DFT results

Ir3In (space group I4/mmm, #139) was studied in r²SCAN, where its resistivity times mean free path, ρλ (in the basal plane) equals 18.76 10⁻¹⁶ Ω m² and its resistivity times mean free path, ρλ (along c) equals 30.02 10⁻¹⁶ Ω m².
WSSe (space group P-6m2, #187) was studied in HSE06+D3, where its lattice constant a equals 3.202 Å, its lattice constant c equals 12.85 Å, its density equals 8.582 g/cm³, its mean distance to the nearest neighbour equals 2.453 Å, its shortest distance from S to its first shell of neighbours equals 2.404 Å and its longest distance from S to its first shell of neighbours equals 2.404 Å.
Cd3HgZn2Te6 (space group Cm, #8) was studied in HSE06, where its lattice constant a equals 19.82 Å, its lattice constant b equals 4.535 Å, its lattice constant c equals 9.079 Å, its density equals 5.996 g/cm³, its mean distance to the nearest neighbour equals 2.737 Å and its β of the conventional cell equals 103.2 °.
K2PdCl3Br (space group Amm2, #38) was studied in r2SCAN+SOC, where its volume equals 30.3 Å³ per atom.
Ga4BAs5 (space group R3m, #160) (+1% uniaxial strain along [11-20], other dimensions held) was studied in r2SCAN-L (remark: doubtful: the gap is so narrow that the bands may be crossed or inverted), where its calculated smallest direct gap equals 0.084 eV.
Sc3FeRh2 (space group P4/mmm, #123) was studied in HSE06 (remark: doubtful), where its shear modulus (Hill average) equals 28.17 GPa, its Young's modulus (Hill average) equals 78.02 GPa, its elastic constant C11 equals 145.5 GPa, its elastic constant C12 equals 129.0 GPa, its elastic constant C13 equals 72.89 GPa and its elastic constant C33 equals 176.1 GPa.
SnSi2 (space group I41/amd, #141) (-2.25% biaxial strain in the (001) plane) was studied in r²SCAN, where its volume equals 23.9 Å³ per atom.
NaLiH2Se2 (space group P1) was studied in HSE06, where its calculated band gap equals 3.79 eV.
Within r²SCAN, MgZn2In2O6 (space group R3m) (+2% biaxial strain in the (11-20) plane) is found to have a volume of 13.0 Å³ per atom.
Sc2CAs (space group P63/mmc, #194) was studied in HSE06, where its density of states within about 0.2 eV of the Fermi level equals 0.197 states/eV per atom.
KLaTi2O6 (space group Imm2) was studied in r²SCAN (remark: doubtful), where its hole mass (harmonic mean over directions) equals 1.913 m_e.
Within r²SCAN, CoRh2Ni (space group I-4m2, #119) (on the lattice of CoRh2Pt) is found to have a magnetic moment of 1.25 μB per atom.
W2NiAl3 (space group R-3m) was studied in r²SCAN, where its density of states within about 0.2 eV of the Fermi level equals 0.396 states/eV per atom.
Ga4Al2AsP5 (space group Cm, #8) was studied in optPBE-vdW, where its electron effective mass equals 0.21 electron masses.
Within MACE-MPA-0 (machine-learned potential), Y2Co2In (space group Immm, #71) is found to have a volume of 20.1 Å³ per atom.
Within r²SCAN, Au5Ag (space group P-62m, #189) (+2.25% shear strain between [0001] and [11-20]) is found to have a lowest optical phonon at the zone centre (negative if imaginary) of 41.23 cm⁻¹.
Within PET-OMAD-S (machine-learned potential), MgTlP (space group P4/nmm, #129) is found to have a formation energy of -0.29 eV per atom.
Hf2N2Se (space group P63/mmc, #194) was studied in r2SCAN+rVV10 (remark: doubtful: it includes the strain energy of another functional's geometry), where its formation energy equals -2.02 eV per atom.
Within r²SCAN, HfWTi2Si4 (space group Pm, #6) is found to have a density of states within about 0.2 eV of the Fermi level of 0.470 states/eV per atom.
Within r²SCAN, 6H-silicon carbide (at 7.5 GPa) is found to have a lowest optical phonon at the zone centre (negative if imaginary) of 147.9 cm⁻¹, a mean lattice thermal conductivity at 300 K of 431.4 W/(m K), a lattice thermal conductivity across the c axis at 300 K of 489.5 W/(m K), a lattice thermal conductivity along the c axis at 300 K of 315.3 W/(m K) and a mean lattice thermal conductivity at 300 K with a single isotope of each element of 496.4 W/(m K). In experiments on SiC (6H, P63mc) at ambient pressure, the thermal conductivity is 490 W/(m K) (300 K), the thermal conductivity is 490 W/(m K) (single crystal, in the basal plane, 300 K, high purity) and the thermal conductivity is 273 W/(m K) (single crystal, along c, 300 K, semi-insulating).
Ta5Cr (space group C2/m) (+1% uniaxial strain along [001]) was studied in PET-OMat-S (machine-learned potential), where its energy relative to the unstrained cell equals 0.624 meV/atom and its uniaxial stress, positive in tension equals 1.191 GPa.
β-V2O5 (space group P21/m) was studied in PET-MAD-S 1.6+D3(BJ) (machine-learned potential) (remark: without LO-TO splitting), where its highest zone-center phonon equals 1057 cm⁻¹. Experimentally, it has a highest zone-centre phonon of 1017 cm⁻¹ (powder, Raman spectroscopy).
Within r²SCAN, MgGaTlSe2Te2 (space group C2) (+1.5% shear strain between [001] and [010]) (remark: without LO-TO splitting) is found to have a highest zone-center phonon of 258 cm⁻¹.
SrHfN2 (space group P4/nmm, #129) was studied in HSE06, where its formation energy equals -1.44 eV per atom.